Simulation summary

InGa3Al4 (space group Pm)
functional: DFT (r2SCAN)
N(E) within ~0.4 eV of E_F: 0.359 states/eV per atom

monoclinic ordered Sn₀.₂₅Si₀.₂₅Ge₀.₅ (space group Cm)
functional: GFN1-xTB (tight binding)
volume per atom: 25.2 Å3/atom

orthorhombic ordered Sn₀.₇₅Si₀.₂₅O₂ (space group Immm)
functional: MACE-MPA-0+D3(BJ) (machine-learned potential)
ΔH_f: -2.10 eV per atom

4H-SnS₂ (space group P6₃mc), As substitutional on S (site 2 of 2), 1 out of 16
functional: RPBE+D3
remark: doubtful
total spin magnetic moment of the cell: 0.926 μ_B

SnGeSb2Te5 (space group Cm), As substituting for Te (site 2 of 5), 1 in 20
functional: DFT (r2SCAN)
substitutional energy: 0.92 eV

GeSi5 (space group P3m1), In substituting for Si (site 4 of 10), 10% In
functional: WC
remark: doubtful
total spin magnetic moment of the cell: 0.319 μ_B
max. atomic spin moment m_s: 0.077 μ_B

cubic InTe (space group Fm3̄m), neutral O in an interstitial position, calculated in a cell of 32 atoms
functional: DFT (PBEsol)
N(E) within ~0.4 eV of E_F: 0.411 states/eV per atom

tetragonal SnZrSr₂O₆ (space group I4/m), (1 0 0) surface plane, slab thickness = 5.8 Å
functional: HSE06@PBE
calculated lowest direct bandgap: 4.659 eV

orthorhombic ordered PdGe₀.₅Si₀.₅ (space group Pmn2₁)
functional: DFT (PBEsol)
N(E) within ~0.4 eV of E_F: 0.267 states/eV per atom

PtNiCu6 (space group P4/mmm), Au substituting for Pt, 1 in 4
functional: DFT (r2SCAN)
remark: doubtful: the average over energy may be far from the value at the Fermi level itself, and can even change the other way
N(E) within ~0.4 eV of E_F: 0.500 states/eV per atom

C54 TiSi2 (space group Fddd), (001) surface, 12.7 Å film
functional: vdW-DF-cx
calculated bandgap: 0.00 eV
experiment: bulk TiSi2 (face-centred orthorhombic, Fddd): band gap = 0 eV (a metal, no gap)

Cd2BiSbGa2S8 (space group C2)
functional: PBE+D4
remark: doubtful: it includes the strain energy of another functional's geometry
ΔH_f: -0.50 eV per atom

orthorhombic ordered Mg₀.₂₅Zn₀.₇₅Te (space group Amm2), Sb substitutional on Te (next to 1 Mg and 3 Zn), doped with 12.5% antimony and biaxially strained by -0.75% in the (001) plane
functional: DFT (PBE)
calculated largest eigenvalue gap in the neighborhood of the Fermi level: 1.007 eV
calculated energy of the lowest unoccupied state relative to the highest occupied state: 0.000 eV
experiment: undoped Mg0.25Zn0.75Te (alloy, F-43m): band gap = 2.4 eV (UV-vis-NIR transmittance)

orthorhombic MnK₂S₂ (space group Ibam)
functional: mBJ
max. atomic spin moment m_s: 4.411 μ_B
experiment: ordered moment = 2.279 μB (orthorhombic MnK2S2 type, single crystal, for Mn, 4 K, single-crystal neutron diffraction)

tetragonal In₂Pt₈As (space group P4/mmm), Ga substitutional on In, 1 out of 8
functional: DFT (PBEsol)
N(E) within ~0.4 eV of E_F: 0.459 states/eV per atom

Mg2SnSiN4 (space group C2), Ga substituting for Si, 1 in 4
functional: DFT (PBE)
total spin magnetic moment of the cell: 0.999 μ_B
max. atomic spin moment m_s: 0.178 μ_B

rhombohedral Zr₂CN (space group R3̄m)
functional: DFT (PBEsol)
N(E) within ~0.2 eV of E_F: 0.251 states/eV per atom
Fermi velocity averaged over the Fermi surface: 8.159 10⁵ m/s

alpha-Sr2VO4 (space group I4/mmm), (001) surface, 19.2 Å film
functional: DFT (r2SCAN)
magnetic moment per atom: 0.14 Bohr magnetons per atom

matlockite (PbFCl)
functional: DFT (PBE)
calculated bandgap: 3.40 eV
experiment: band gap = 5.2 eV (single crystal, reflection spectroscopy)

NbMoN2 (space group Pmm2), Ta substituting for Nb, 1 in 8
functional: DFT (PBE)
N(E) within ~0.4 eV of E_F: 0.404 states/eV per atom

rhombohedral ordered Sn₀.₅Ge₀.₅Se (space group R3m), (112̄0) surface plane, slab thickness = 6.2 Å
functional: HSE06@PBE
IP: 4.97 eV

tetragonal MoWGeSi₃ (space group P4mm), (1 1 0) surface plane, slab thickness = 6.9 Å
functional: MACE-MPA-0 (machine-learned potential)
surface energy σ: 1.81 J/m2

CuAl2-type NiTa₂ (space group I4/mcm), Mn substitutional on Ni, 1 out of 8
functional: DFT (r2SCAN)
N(E) within ~0.4 eV of E_F: 0.866 states/eV per atom

Hf2GeSiO8 (space group Pm)
functional: DFT (PBE)
ΔH_f: -2.72 eV per atom